ordered Si$_{0.125}$Ge$_{0.875}$ [Pmm2, no. 25] by AM05 → E$_{form}$ 0.01 eV per atom
NiRuGe$_{2}$ [P2$_{1}$, no. 4], at a pressure of 8 GPa by GGA-PBE → cell volume per atom 13.2 Å³ per atom
Li3LaPSb [P3m1] by GGA-PBE → ρ 4.226 g/cm³, mean nearest-neighbour distance 2.718 Å, a 4.441 Å, unit-cell edge length c 7.188 Å, mean Sb-site bond distance (CN = 10) 2.986 Å
AlGaAsSb [R3m, no. 160] by r2SCAN+D3(BJ) → E$_{form}$ -0.36 eV per atom
Cd$_{4}$Hg$_{3}$SeTe$_{6}$ [Cm, no. 8] by GGA-PBEsol → calculated E$_{gap}$ 0.00 eV
GaSc4N5 [R-3m] by GGA-PBEsol (remark: doubtful: the gap is so narrow that the bands may be inverted) → harmonic mean of the directional hole effective masses 0.629 m_e
matlockite (PbFCl) [P4/nmm], -4.5% uniaxial strain along [001], other dimensions held by GGA-PBEsol → static dielectric constant 28.1
Tm2V6Mn2Fe9 [R-3m] by GGA-PBE → cell volume per atom 13.4 Å³ per atom
NiSi [Pmmn, no. 59], at a pressure of 12 GPa by GFN1-xTB (tight binding) (remark: doubtful: it relaxed to a cell whose proportions differ from the given one's by over 8%; without LO-TO splitting) → ω$_{max}$(Γ) 371 cm^-1; vs experiment: NiSi (Pnma): highest zone-centre phonon = 398 cm⁻¹ (film, Raman scattering at room temperature)
NbScBa$_{2}$O$_{6}$ [P4/mmm, no. 123] by GGA-PBE → E$_{form}$ -3.07 eV per atom
L21 Co$_{2}$MnSi by r²SCAN → density of states within about 0.2 eV of the Fermi energy 0.260 states/eV per atom, mean carrier speed at the Fermi energy 6.204 10⁵ m/s, spin polarization ratio near the Fermi energy 89.73 %, max. atomic spin moment m$_{s}$ 3.249 μB; vs experiment: ordered moment = 3.57 μB (Heusler, for Mn)
HfZrRuN3 [P21/m] by GGA-PBEsol → density of states within about 0.4 eV of the Fermi energy 0.331 states/eV per atom